First-principles data

HISS run on In2PbRb2Sn (P4mm, #99), strained +5.4% in shear between [001] and [110] finished: theoretical bandgap = 0.00 eV
SevenNet-0+D3(BJ) (machine-learned potential) run on Cd3HgTe6Zn2 (P3m1, #156) finished: lowest zone-centre optic mode frequency (negative when imaginary) = 14.31 cm-1
GGA-PBEsol run on AsAuO4 (C2/c, #15) (remark: doubtful: it relaxed to a cell whose proportions differ from the given one's by over 8%; without LO-TO splitting) finished: ω_max(Γ) = 832 cm-1
r2SCAN+D3(BJ) run on BaSrTe2O8 (R-3) (remark: doubtful) finished: harmonic mean of the directional hole effective masses = 3.258 m₀
DFT-LDA run on CuHfRh2 (P4/mmm, #123) finished: electronic DOS in a window of about ±0.2 eV centered on the Fermi energy = 0.836 states/eV per atom, mean Fermi speed = 2.995 10⁵ m/s
GGA-PBEsol run on KRbTl2O2 (Cm) finished: lowest zone-centre optic mode frequency (negative when imaginary) = 49.60 cm-1, direction-averaged optical dielectric constant = 5.111, directionally averaged long-wavelength refractive index = 2.261
rev-vdW-DF2 run on In4La4SSe (C2/m, #12) (remark: doubtful: it includes the strain energy of another functional's geometry) finished: E_form = -1.14 eV atom⁻¹
SCAN run on molybdenum diarsenide (MoAs2) (P-6m2, #187) finished: atomic volume = 18.8 A^3/atom; vs experiment: MoAs2 (C2): volume = 16.77 Å³/atom (diffraction)
GGA-PBEsol run on CaCd7O8 (P3m1) finished: theoretical density = 6.124 g cm⁻³, avg. NN distance rNN = 2.184 Å, a-axis length = 7.292 Å, c lattice constant = 5.623 Å, mean distance between the cadmium site and the 4 closest atoms = 2.191 Å
r²SCAN run on Sc3Si (Pm-3m, #221) finished: theoretical density = 3.392 g cm⁻³, avg. NN distance rNN = 3.044 Å, a-axis length = 4.305 Å, mean distance between the silicon site and the 12 closest atoms = 3.044 Å
WC run on As4Be2GeSn (I-4, #82), (001)-plane biaxial strain: -1% finished: total energy per atom referenced to zero strain = 1.772 meV/atom, average in-plane normal stress (+ tensile, − compressive) = -1.323 GPa
HSE run on CuLiO4Sr2 (P4/mmm, #123) finished: E_form = -1.94 eV atom⁻¹
r2SCAN+rVV10 run on Ge2SSe2Te (P3m1, #156), using the Zr2SSe2Te cell parameters (remark: without LO-TO splitting) finished: ω_max(Γ) = 305 cm-1
PET-MAD-S 1.6 (machine-learned potential) run on AlB2P3 (P3m1, #156), pressurized to 7.5 GPa finished: atomic volume = 13.5 A^3/atom
vdW-DF3-opt1 run on HfTiZn2 (Fm-3m, #225) finished: lowest zone-centre optic mode frequency (negative when imaginary) = 171.2 cm-1
r2SCAN+D3(BJ) run on AsSeBr (R3m) finished: harmonic mean of the directional hole effective masses = 0.681 m₀
HSE run on OPb5Sb2Te (P4/mmm, #123) (remark: without LO-TO splitting) finished: ω_max(Γ) = 156 cm-1
HSE run on Au3F5HLi3 (Cm, #8) finished: atomic volume = 12.4 A^3/atom
GGA-PBEsol run on magnesium zirconate (MgZrO3) (R32, #155) finished: lowest zone-centre optic mode frequency (negative when imaginary) = 195.8 cm-1, lattice thermal conductivity at 300 K, averaged over x, y and z = 8.944 W/m-K, in-plane (⊥ c) lattice thermal conductivity at 300 K = 8.116 W/m-K, lattice contribution to the c-axis thermal conductivity at 300 K = 10.60 W/m-K, lattice thermal conductivity (κxx + κyy + κzz)/3 at 300 K with one isotope per element = 9.034 W/m-K
r²SCAN run on Ca122 (CaFe2As2) (P-3m1, #164) (remark: not the ground state) finished: total magnetic moment per atom = 1.23 μB/atom
rVV10 run on YClBr2 (C2/m) finished: E_form = -2.29 eV atom⁻¹
PET-MAD-S 1.6 (machine-learned potential) run on AlIn3P4 (R3m, #160), using the In3AlAs4 cell parameters (remark: without LO-TO splitting) finished: ω_max(Γ) = 398 cm-1
GGA-PBEsol run on MgLaCu2 (Fm-3m), +2.4% biaxial strain in the (111) plane finished: electronic DOS in a window of about ±0.2 eV centered on the Fermi energy = 0.745 states/eV per atom, mean Fermi speed = 4.112 10⁵ m/s, average in-plane normal stress (+ tensile, − compressive) = 1.804 GPa
r²SCAN run on ilmenite magnesium titanate finished: atomic volume = 10.2 A^3/atom; vs experiment: volume = 10.26 Å³/atom (diffraction)